RhSb3 [Im-3] (-2.4% biaxial strain in the (001) plane) was studied in revTPSS, where its calculated band gap equals 0.0 eV.
Co$_3$Fe$_3$Ni$_2$ [#47] (under 2 GPa pressure) was studied in DFT-PBEsol, where its volume equals 11 Å³ per atom.
Within rev-vdW-DF2, CPbSiSn [#160] (in the GeSiCSn lattice) is found to have a density of states within about 0.2 eV of the Fermi level of 0.326 states/eV per atom.
Within DFT-r2SCAN, PbTeO$_3$ (lead(II) tellurite) [#11] (ε_[010] = +1%, uniaxial) is found to have a calculated band gap of 2.8 eV.
Within DFT-PBEsol, Zr [Fm-3m] is found to have a density of states within about 0.2 eV of the Fermi level of 1.413 states/eV per atom and a mean Fermi velocity of 5.201 10⁵ m/s.
Within PBE+U, MnNaO$_4$Ru [#95] is found to have a lattice constant a of 6.314 Å and a lattice constant c of 8.598 Å.
dyscrasite (Ag$_3$Sb) [#25] (ε_[001] = +2%, uniaxial) was studied in DFT-PBEsol, where its volume equals 19 Å³ per atom. In the lab, unstrained Ag3Sb (Pmm2) shows a volume of 18.93 Å³/atom (diffraction).
wurtzite boron monophosphide (under 10 GPa pressure) was studied in DFT (LDA), where its static permittivity equals 9. Experiment gives BP (F-43m) at ambient pressure a static permittivity of 11.
Within DFT-PBE, C15 Co$_2$Nb [#227] (under biaxial strain of -0.75% in the (110) plane) is found to have a volume of 13 Å³ per atom. Experiment gives unstrained Co2Nb (Fd-3m) a volume of 12.95 Å³/atom (diffraction).
Within DFT (LDA), a sheet of P$_2$S$_6$TiV (biaxially strained in plane by -1.6%) is found to have a net moment of 0.1 μB per atom.
TaZn$_2$ [#227] (in the HfZn$_2$ lattice) was studied in DFT-PBE, where its bulk modulus equals 93 GPa.
CaCN$_2$ (calcium carbodiimide) [#166] was studied in optB88-vdW, where its lowest optical phonon at the zone centre (negative if imaginary) equals 256.2 cm⁻¹.
Within DFT-PBE, SnYSbS4 [I-4m2] is found to have an energy of formation of -0.9 eV per atom.
orthorhombic Ce1 Ge2 Lu1 Mg1 [Cmmm] was studied in DFT-PBEsol, where its net moment equals 0.1 μB per atom.
Within DFT-PBEsol, N$_5$Ta$_4$Ti [#187] is found to have an energy of formation of -1.4 eV per atom.
Within SevenNet-l3i5 (machine-learned potential), NaO$_6$YZr$_2$ [#25] (remark: without LO-TO splitting) is found to have a top optical phonon of 735 cm⁻¹.